Within r²SCAN, cubic CrAl (Pm-3m) (remark: not the ground state) is found to have a net magnetic moment of 1.43 μB/atom.
tetragonal SrMgAuSi2 (I-4m2) was studied in r²SCAN, where its lattice constant a equals 4.337 Å, its lattice constant c equals 10.87 Å, its density equals 5.928 g/cm³ and its mean distance to the nearest neighbour equals 2.665 Å.
Within PET-MAD-S 1.6 (machine-learned potential), tetragonal ZrCuGa2 (P4/mmm) (under 1.5 GPa pressure) (remark: without LO-TO splitting) is found to have a highest zone-center phonon frequency of 261 cm-1.
monoclinic Rb2NaGaI4 (P2/m) was studied in PBEsol, where its volume equals 40.3 Å³/atom.
As measured, GaAl2N3 (alloy, P63mc) has a band gap of 4.87 eV (film, optical transmittance and reflectance). Within LAK, tetragonal GaAl2N3 (P4/nmm) ((110) in-plane biaxial strain of +2.4%, no out-of-plane cell relaxation) is found to have a calculated smallest direct gap of 3.015 eV.
hexagonal BaZnBO3F (P-6) (under biaxial strain of +2% in the (11-20) plane) was studied in r²SCAN, where its energy relative to the unstrained cell equals 4.557 meV/atom and its mean in-plane stress, positive in tension equals 2.605 GPa.
tetragonal IrPt3 (I4/mmm) was studied in r2SCAN+rVV10, where its formation energy equals 0.07 eV/atom.
tetragonal Zn4Se2STe (I-42m) was studied in PBEsol, where its calculated band gap equals 1.30 eV.